Calculated properties

YPd7 (Fm-3m, cubic) by HSE06 (remark: without LO-TO splitting) → highest Γ-point phonon frequency 198 1/cm
ZrW2AlC2 (P63/mmc) by BEEF-vdW → density of electronic states g(E) within roughly 0.4 eV on either side of the Fermi level 0.459 states/eV per atom
Al2In2N2PAs (Pmm2, orthorhombic), +2% biaxial strain in the (100) plane, other dimensions held by r2SCAN → mean distance to the closest neighbouring atom 2.174 Å, smallest first-neighbour distance of aluminum 2.015 Å, distance from Al to its farthest first-shell neighbor 2.019 Å
Li2AlIrO4 (P2/m, monoclinic) by WC → calculated Eg^dir 1.786 eV
Ru5Ga (Cmmm, orthorhombic) by r2SCAN → θD^el 409.4 K
ZnCdHfO4 (Amm2, orthorhombic) by r2SCAN+D3(BJ)-ATM → ΔEf -2.33 eV atom⁻¹
Mo3Sb (Pm-3n, cubic) by WC → atomic volume 16.5 Å³/atom
ordered In0.25Ga0.25Al0.5P (P-42m, tetragonal), +2.4% uniaxial strain along [001] by LDA → calculated Eg^dir 1.336 eV
SnMgSe2 (P63mc, hexagonal), -0.8% uniaxial strain along [1-100] by rVV10 → energy relative to the unstrained structure 0.185 meV/atom, stress along the uniaxial loading direction (positive for tension) -0.254 GPa
B2NP (Pmc21, orthorhombic), +3.6% biaxial strain in the (001) plane by GFN1-xTB (tight binding) → atomic volume 9.4 Å³/atom
Cd5S2Se3 (R3m), -1% biaxial strain in the (0001) plane by r2SCAN → energy relative to the unstrained structure 1.538 meV/atom, mean in-plane stress (negative in compression) -0.907 GPa
HfZrNbTe6 (P3m1), -0.8% biaxial strain in the (0001) plane by r2SCAN+rVV10 → min. optical phonon freq. at Γ (imag. as negative) 19.87 1/cm
ZrWNb2 (Fm-3m, cubic), on the lattice of ZrWMo2 by PBEsol → electrical resistivity at 300 K 16.4 uOhm cm
W3Te4 (P63/m), +3% uniaxial strain along [1-100] by PBEsol → atomic volume 23.6 Å³/atom
CaZnAgIn (F-43m, cubic) by PET-OMAD-S (machine-learned potential) → ΔEf -0.29 eV atom⁻¹
rock-salt hafnium carbide (Fm-3m, cubic), +3% biaxial strain in the (111) plane, other dimensions held by PBEsol → density of electronic states g(E) within roughly 0.2 eV on either side of the Fermi level 0.150 states/eV per atom, energy relative to the unstrained structure 39.60 meV/atom, mean in-plane stress (negative in compression) 16.25 GPa
Mg2Cd2Hg2TeS5 (C2, monoclinic), +3% uniaxial strain along [010] by HISS (remark: without LO-TO splitting) → highest Γ-point phonon frequency 349 1/cm
PrRuSi (P4/nmm) by PBEsol (remark: doubtful: a missing or small moment may come from starting with too little spin, or none) → ρ_calc 7.980 g cm⁻³, mean distance to the closest neighbouring atom 2.607 Å, unit-cell edge length a 4.149 Å, cell parameter along the c axis 6.530 Å, ⟨dNN⟩ (Ru site, 4-fold coordination) 2.424 Å [lab value: a = 4.192, c = 6.88 Å (diffraction)]
cadmoselite (cadmium selenide) by PBEsol → modulus of rigidity (Hill average) 14.79 GPa, Young's modulus E in the Hill approximation 40.54 GPa, elastic stiffness constant C11 72.95 GPa, elastic stiffness constant C12 44.48 GPa, elastic stiffness constant C13 38.00 GPa [lab value: shear modulus = 15.3 GPa, Young's modulus = 41 GPa (polycrystal, 298 K), C11 = 74.6 GPa (hexagonal, 298 K, ultrasound), C12 = 45.2 GPa (hexagonal, point group 6mm, single crystal), C13 = 39.26 GPa (wurtzite, single crystal, 298 K, adiabatic)]
Sc2SbBi (P63/mmc), at 4 GPa by HSE06 → calculated energy gap 0.00 eV
Sc4NbTe4 (C2/m) by PET-MAD-S 1.6 (machine-learned potential) → min. optical phonon freq. at Γ (imag. as negative) 57.56 1/cm
Zr2N2O (I4/mmm, tetragonal) by HSE06 → calculated energy gap 2.70 eV
Ti3NbN4 (Pmm2, orthorhombic) by PBEsol → bulk modulus B0 285 GPa
Au2InAlTe4 (I-4) by PBEsol → modulus of rigidity (Hill average) 17.57 GPa, Young's modulus E in the Hill approximation 47.50 GPa, elastic stiffness constant C11 68.21 GPa, elastic stiffness constant C12 45.97 GPa, elastic stiffness constant C13 46.38 GPa, elastic stiffness constant C33 66.54 GPa
SrCuGe (P63/mmc, hexagonal) by r2SCAN → unit-cell edge length a 4.165 Å, cell parameter along the c axis 9.340 Å, ρ_calc 5.296 g cm⁻³, mean distance to the closest neighbouring atom 2.721 Å
MoIr2Al (P4/mmm, tetragonal) by PBEsol → atomic volume 14.0 Å³/atom
ordered In0.25Ga0.5Al0.25Sb (P3m1, trigonal) by PET-MAD-S 1.6 (machine-learned potential) → min. optical phonon freq. at Γ (imag. as negative) 33.17 1/cm
TiS2 (titanium disulfide) (R3m, rhombohedral), on the lattice of TiSe2 by rVV10 → density of electronic states g(E) within roughly 0.2 eV on either side of the Fermi level 0.992 states/eV per atom, mean Fermi velocity ⟨vF⟩ 0.903 10⁵ m/s
Sr2CoAuO (P4/mmm, tetragonal) by r2SCAN → density of electronic states g(E) within roughly 0.2 eV on either side of the Fermi level 0.501 states/eV per atom, spin polarisation of the electronic states near the Fermi level -29.85 %, largest on-site spin moment 1.386 Bohr magnetons
1T-titanium diselenide by HSE06+D3(BJ) → ΔEf -1.29 eV atom⁻¹
ordered Cs0.5K0.5S (Imm2, orthorhombic) by PBEsol → bulk modulus B0 14 GPa
Ga2SbSe (C2/m, monoclinic) by PET-OMAD-S (machine-learned potential) → atomic volume 21.6 Å³/atom